Calculated properties

compound, symmetry, case, method, result, observed
monoclinic Cs2SnSbAs, C2/m, -, HSE06, calculated min. direct gap 1.58 eV, -
TaSeCl3, Cmce, "scheme: MBD-FI, parts: layers", HSE06 without dispersion (on r2SCAN+rVV10's structures), "exfoliation energy (HSE06, no vdW correction) -2.9 meV/Å^2", -
tetragonal Pd5SnSi, P4/mmm, -, r2SCAN, cell volume per atom 15.7 Å³ per atom, -
cubic ThRhH6, F-43m, -, r2SCAN, cell volume per atom 10.7 Å³ per atom, -
rhombohedral Li2TaNbO6, R3, -, r2SCAN+rVV10, net magnetic moment μ 0.00 μ_B/atom, -
hexagonal BaPdTe, P-6m2, -, a relaxation time of 10 fs in r2SCAN with spin-orbit coupling, "(S²σ)_max for electron doping (CRTA, τ = 10 fs, T = 600 K) 47.8 μW/(cm K²); power factor S²σ at optimal hole doping at 600 K for a relaxation time of 10 fs 12.7 μW/(cm K²)", -
monoclinic BaSrBiTaO6, P2_1, -, r2SCAN, formation energy per atom -2.77 eV atom⁻¹, -
Ra3PbO, Pm-3m, -, r2SCAN, cell volume per atom 36.6 Å³ per atom, -
orthorhombic Sn2PN3, Cmc2_1, -, r2SCAN, formation energy per atom -0.03 eV atom⁻¹, -
RbK2AsO4, I-42m, -, HSE06, calculated bandgap 5.16 eV, -
tetragonal NbSiAs, P4/nmm, -, r2SCAN, net magnetic moment μ 0.00 μ_B/atom, -
orthorhombic Be(N3)Cl, Pmma, -, r2SCAN+rVV10, formation energy per atom -0.45 eV atom⁻¹, -
Nb2MoO7, I-4m2, -, r2SCAN, cell volume per atom 13.5 Å³ per atom, -
rhombohedral InGaO3, R3c, -, HSE06, net magnetic moment μ 0.00 μ_B/atom, -
hexagonal Zr2CdC, P6_3/mmc, -, r2SCAN, "lowest principal value of ρe-ph at room temperature from the r2SCAN functional 20.32 micro-ohm cm; resistivity anisotropy ρ_max/ρ_min (r2SCAN) 5.91; phonon contribution to the resistivity at 77 K (Ziman formula, r2SCAN meta-GGA) 4.69 micro-ohm cm; temperature coefficient of resistivity (TCR) due to electron-phonon scattering at room temperature, calculated with r2SCAN 0.38 % per K; r2SCAN Drude scattering time τ at room temperature 11.1 fs; ħω_p (r²SCAN) 3.96 eV", -
monoclinic InBrF2, C2/m, -, derived from perturbation theory for the dielectric response (r2SCAN), in-plane birefringence 0.077, -
Ca2PdTiO6, P21/c, -, r2SCAN, net magnetic moment μ 0.00 μ_B/atom, -
cubic Li11Sn4, Pm-3m, -, PBEsol, ρ_calc 3.33 g/cm3; Fermi-level density of states 0.41 per eV per atom, -
orthorhombic HgIBr, I2_12_12_1, -, r2SCAN+rVV10, cell volume per atom 36.6 Å³ per atom, -
tetragonal LuZn12, I4/mmm, -, r2SCAN, cell volume per atom 14.9 Å³ per atom, -
InOF, Fddd, -, HSE06, calculated min. direct gap 3.11 eV, -
hexagonal Hf2AlB2, P-6m2, -, r2SCAN, formation energy per atom -0.78 eV atom⁻¹, -
Li2Al3Si, P-4m2, -, r2SCAN, net magnetic moment μ 0.00 μ_B/atom, -
cubic BaTe, Pm-3m, -, r2SCAN+rVV10, cell volume per atom 37.3 Å³ per atom, BaTe (Fm-3m): volume = 42.62 Å³/atom (diffraction)